First-principles data

[PBEsol] ScTiAu₂ in Pmm2, superlattice with 1/1 periodicity: volume = 17.5 Å3/atom
[OFR2] CaC2-type barium dioxide: volume = 16.1 Å3/atom; vs observed: volume 16.33 Å³/atom (diffraction)
[PET-OMAD-S (machine-learned potential)] IrAl₂ in Fm3̄m: ΔHf = -0.61 eV per atom
[PBEsol] Hf₂TaNbMn₄ in P4/mmm, superlattice with 1/1 periodicity: volume = 14.4 Å3/atom
[r2SCAN] YbPtSb in F4̄3m: volume = 23.6 Å3/atom
[r2SCAN+rVV10] Te₂As₂S, two-dimensional crystal, parallel-stacked bilayer, Te on top of Te: E_vac − E_CBM = 3.93 eV
[TPSSh] Y₂SeSF₂ in P2/m, superlattice with 1/1 periodicity: computed bandgap = 3.31 eV
[r2SCAN+rVV10] Cs₂MnCdBr₆ in P3̄m1, superlattice with 1/1 periodicity: volume = 32.7 Å3/atom
[PET-OMat-S (machine-learned potential)] MnWP2 in P63/mmc: elastic stiffness coefficient c44 = 176.8 GPa, maximum zone-centre vibrational frequency of the computational cell = 413.5 cm-1, isotropic Poisson ratio (VRH) = 0.224, longitudinal wave velocity of the polycrystalline aggregate = 5.871 km s⁻¹, vt (polycrystal) = 3.503 km s⁻¹, Debye temperature from elastic wave velocities = 483.2 K
[TASK] SnPbTe2 in P-6m2, 2 + 2 superlattice: computed bandgap = 0.23 eV
[PBEsol] ZrTaNbN in P4mm, superlattice with 1/1 periodicity: ΔHf = -0.95 eV per atom
[HSE06] Pt2Al3 in P-3m1: mean density of states in a window of roughly ±0.4 eV centred on EF = 0.153 states/eV per atom